Simulation summary

With r2SCAN+rVV10, we obtain for hafnium tin oxide (HfSn2O4) [P4_2/mbc] a formation energy from the elements of -2.40 eV atom⁻¹.
With HSE06, we obtain for GaCr(BO3)2 [R-3] (remark: the magnetic order is undecided) a maximum local magnetic moment of 2.49 μB, a μ_0M_s of 0.41 T and an energy of the lowest non-ferromagnetic order relative to the ferromagnetic state of 0.0 meV per magnetic atom.
Calculations on Hf4Zr3TiO16 [P1] with r2SCAN yield a magnetization M of 0.00 μB/atom.
Calculations on ordered InAs0.75P0.25 [Pmm2] with HSE06 yield a theoretical direct band gap of 0.64 eV and a theoretical E_gap with SO coupling of 0.54 eV.
With r2SCAN, we obtain for Mg9MnO10 [Cmmm] a volume per atom of 9.5 Å³/atom.
With r2SCAN, we obtain for Mn3Pt4Al [I4/mmm] a formation energy from the elements of -0.83 eV atom⁻¹.
Calculations on the Mo-Pt compound MoPt3 [C2/m] with PBEsol yield a volume per atom of 14.9 Å³/atom.
With r2SCAN+rVV10, we obtain for lithium strontium bismuth telluride (LiSr4BiTe3) [P4/nmm] a formation energy from the elements of -1.68 eV atom⁻¹.
Calculations on zirconium ruthenium beryllium silicide (ZrRuBeSi) [F-43m] with PBEsol yield a bulk modulus of 187 GPa.
Calculations on AlCl3LiNb2Se4 [R3] with optB86b-vdW yield a magnetization M of 0.00 μB/atom.
Calculations on the Hf-Ru-Ga compound Hf2Ru5Ga2 [P-3m1] with r2SCAN (remark: the magnetic order is undecided) yield a maximum local magnetic moment of 1.61 μB, a μ_0M_s of 0.00 T, an absolute value of the spin polarization at EF of 0.00 % and an energy of the lowest non-ferromagnetic order relative to the ferromagnetic state of -2 meV per magnetic atom.
Calculations on CrGeO5 [Pc] with r2SCAN+rVV10 yield a D_calc of 4.87 g/cc, a formation energy ΔEcp relative to the most competing phases of 115 meV atom⁻¹ and a cohesive energy of 4.82 eV atom⁻¹.
With PBEsol, we obtain for ScIn3S6 [R3] a theoretical direct band gap of 1.55 eV.
With r2SCAN, we obtain for a (112) slab of BeNa2Se4Si [C2/c] an E_surf of 0.21 J m⁻².
Calculations on iron boride (Fe11B3) [Fm-3m] with r2SCAN yield a maximum local magnetic moment of 3.06 μB, a μ_0M_s of 2.11 T, an absolute value of the spin polarization at EF of 50 % and an energy of the lowest non-ferromagnetic order relative to the ferromagnetic state of 95 meV per magnetic atom.
With r2SCAN, we obtain for nickel ruthenium phosphide (NiRuP) [F-43m] a shear modulus of 100 GPa and a Young's modulus of 265 GPa.
Calculations on actinium iron silicide (AcFe9Si4) [I4/mcm] with r2SCAN yield a formation energy from the elements of -0.26 eV atom⁻¹.
With r2SCAN, we obtain for strontium oxide (SrO) [Pm-3m] a volume per atom of 14.9 Å³/atom. In the lab, SrO (Fm-3m) shows a volume of 14.99 Å³/atom (diffraction).
Calculations on Al2CaHf2MgO12Y2 [I-42d] with r2SCAN yield a D_calc of 5.74 g/cc and a cohesive energy of 6.90 eV atom⁻¹.
Calculations on the Cu-Zn-Ga compound Cu28Zn12Ga11 [R3m] with r2SCAN yield a formation energy from the elements of -0.09 eV atom⁻¹.
With r2SCAN+U, we obtain for barium iron tantalum oxide (Ba2FeTaO6) [P4/mmm] a shear modulus of 102 GPa and a Young's modulus of 254 GPa.
With r2SCAN+rVV10, we obtain for GaAl4S8 [F-43m] a volume per atom of 18.4 Å³/atom.
With r2SCAN, we obtain for platinum aluminum germanide (Pt14AlGe) [P4/mmm] a volume per atom of 15.2 Å³/atom.
Calculations on CsN36Nb6Si18W3 [P-6m2] with r2SCAN yield a volume per atom of 13.6 Å³/atom.
Calculations on the (110) surface of La3Si2O [C2/c] with r2SCAN (remark: on (110), next to La and Si) yield a DFT-r2SCAN reaction barrier for H2 dissociation from the adsorbed molecular precursor of 0.07 eV, a r2SCAN energy of H2 fragments coadsorbed on neighboring sites of -0.39 eV and a transition-state energy ETS for dissociative adsorption of H2 (r²SCAN) of -0.07 eV.
With HSE06+D3, we obtain for FGa8HN8O3Zn3 [Pmn2_1] a theoretical direct band gap of 2.41 eV, a theoretical E_gap with SO coupling of 2.41 eV and a formation energy ΔEcp relative to the most competing phases of 42 meV atom⁻¹.
Calculations on Ba2CoNi3Si4 [P-4m2] with PBEsol yield a formation energy from the elements of -0.52 eV atom⁻¹.
With an optimally tuned hybrid with spin-orbit coupling, we obtain for rubidium calcium vanadium oxide (RbCaVO4) [P2_1/m] a theoretical energy band gap of 6.90 eV.
Calculations on a (101) slab of thallium silver sulfide (TlAg47S24) [P2/m] with r2SCAN yield an E_surf of 0.28 J m⁻².
With r2SCAN, we obtain for a (112) slab of Sr-Cu-Al compound SrCu2Al2 [I4/mmm] a workfunction of 3.42 eV.
Calculations on B2LaO6Sc [R-3] with r2SCAN yield a volume per atom of 11.8 Å³/atom.
Calculations on S2Sc2Te [R-3m] with r2SCAN yield a volume per atom of 25.4 Å³/atom.